Calculated properties

1. ordered Ge0.125Si0.875 in Pmm2, No. 25, at 2 GPa: rSCAN calculated band gap 0.68 eV
2. NbFeS4 in P-6m2, No. 187: PBE+D3(BJ) density of states within about 0.2 eV of the Fermi level 0.669 states/eV per atom, spin polarisation near the Fermi level -15.54 %, largest spin moment on one atom 1.505 μB
3. ordered AlAs0.5Sb0.5 in P-4m2, No. 115, +3% biaxial strain in the (001) plane: LDA calculated band gap 0.44 eV
4. Sc3Mn3Sn2 in P-6m2: PBE volume 19.0 Å³ per atom
5. RbKCd2F6 in Fm-3m: SevenNet-l3i5 (machine-learned potential) longitudinal speed of sound in a polycrystal 4.511 km/s, transverse speed of sound in a polycrystal 2.328 km/s, elastic Debye temperature 295.8 K
6. calcium oxide (CaO), at 9 GPa: PBE+D3(BJ) volume 12.9 Å³ per atom; vs measured: CaO (Fm-3m) at ambient pressure: volume 13.92 Å³/atom (298 K, diffraction)
7. Hf2N in P42/mnm, +3.6% biaxial strain in the (001) plane, other dimensions held: SevenNet-l3i5 (machine-learned potential) (remark: without LO-TO splitting) highest zone-center phonon 399 cm⁻¹
8. ordered Ge0.9Si0.1 in R3m, No. 160, +3% biaxial strain in the (10-10) plane, other dimensions held: PBE energy relative to the unstrained cell 18.01 meV/atom, mean in-plane stress, positive in tension 3.937 GPa
9. PbAg6O5 in I4mm, No. 107: MACE-MPA-0 (machine-learned potential) lowest optical phonon at the zone centre (negative if imaginary) -43.62 cm⁻¹
10. ZrSi5N8 in I-4, No. 82, on the lattice of GeSi5N8: PBE mean distance to the nearest neighbour 1.735 Å, mean distance from the Zr site to its 4 nearest neighbours 1.972 Å
11. NbTaVC3 in P3m1, No. 156: PBE volume 10.6 Å³ per atom
12. ordered Ge0.875Si0.125 in P3m1, No. 156, -1.5% uniaxial strain along [11-20]: PBEsol lowest optical phonon at the zone centre (negative if imaginary) 47.73 cm⁻¹
13. B33 HfPt in Cmcm: PBEsol density 17.04 g/cm³, mean distance to the nearest neighbour 2.718 Å, lattice constant a 3.339 Å, lattice constant b 10.23 Å, lattice constant c 4.261 Å, mean distance from the Hf site to its 7 nearest neighbours 2.798 Å
14. ordered Ta0.5Nb0.5C in P-6m2, No. 187: MACE-MPA-0 (machine-learned potential) bulk modulus 285 GPa
15. α-pentatantalum trisilicide, -0.5% biaxial strain in the (110) plane: r2SCAN volume 15.7 Å³ per atom; vs measured: unstrained Ta5Si3 (I4/mcm): volume 15.44 Å³/atom (diffraction)
16. Pb5Ge2Si5 in P3m1: PBEsol (remark: doubtful: it includes the strain energy of another functional's geometry) formation energy 0.24 eV per atom
17. ordered Ge0.8Si0.2 in Imma, No. 74, -2.25% biaxial strain in the (010) plane: PBE mean in-plane stress, positive in tension -3.754 GPa
18. SnZnO2 in P4mm, No. 99, at 1.5 GPa: rev-vdW-DF2 volume 16.1 Å³ per atom
19. AlGaNAs in R3m, No. 160, -0.5% uniaxial strain along [0001]: r2SCAN density of states within about 0.2 eV of the Fermi level 0.119 states/eV per atom
20. Hg3Pd7Ba2O14 in C2/m, No. 12: r2SCAN+D3(BJ) density of states within about 0.4 eV of the Fermi level 0.153 states/eV per atom
21. C1b SnPtMn: PBE formation energy -0.34 eV per atom
22. Ni6FeMn in P4/mmm, No. 123, +2.4% biaxial strain in the (110) plane: SCAN calculated band gap 0.00 eV
23. NiAs-type nickel(II) sulfide, +2.4% biaxial strain in the (11-20) plane, other dimensions held: PBE density of states within about 0.2 eV of the Fermi level 0.659 states/eV per atom
24. germanium dioxide (GeO2) in I4_1/amd, No. 141: CHGNet 0.3.0 (machine-learned potential) volume 10.9 Å³ per atom; vs measured: GeO2 (P42/mnm): volume 9.20 Å³/atom (diffraction)
25. L12 PtFe3: PBEsol volume 12.4 Å³ per atom; vs measured: volume 12.97 Å³/atom (diffraction)
26. VZrC2 in R-3m, No. 166, on the lattice of TiVC2: PBEsol density of states within about 0.2 eV of the Fermi level 0.375 states/eV per atom, mean Fermi velocity 4.506 10⁵ m/s
27. Li3Ag in P6_3/mmc, No. 194: LDA (remark: doubtful) density of states within about 0.2 eV of the Fermi level 0.388 states/eV per atom
28. V in Im-3m: MACE-MPA-0 (machine-learned potential) shear modulus (Hill average) 20.28 GPa, Young's modulus (Hill average) 58.68 GPa, elastic constant C11 270.5 GPa, elastic constant C12 142.4 GPa, elastic constant C44 6.93 GPa, Poisson's ratio (Hill average) 0.447; vs measured: shear modulus 48 GPa (bcc), Young's modulus 127.6 GPa (isotropic), C11 231.32 GPa (cubic, single crystal, 100 K), C12 119 GPa (cubic, single crystal, 293 K), C44 43 GPa (bcc), Poisson's ratio 0.37 (bcc)
29. CuAu-ordered GaSb0.5As0.5, +0.8% biaxial strain in the (110) plane: PBE (remark: without LO-TO splitting) highest zone-center phonon 230 cm⁻¹
30. ordered GaTe0.5S0.5 in R-3m, No. 166: PBE density of states within about 0.2 eV of the Fermi level 0.451 states/eV per atom, mean Fermi velocity 7.999 10⁵ m/s
31. AlInCu2O4 in P-3m1, No. 164: PBE (remark: doubtful) hole mass (harmonic mean over directions) 3.100 m_e
32. Os4Al13 in C2/m, No. 12, +1.5% uniaxial strain along [100]: PET-OMat-S (machine-learned potential) energy relative to the unstrained cell 2.025 meV/atom, uniaxial stress, positive in tension 2.727 GPa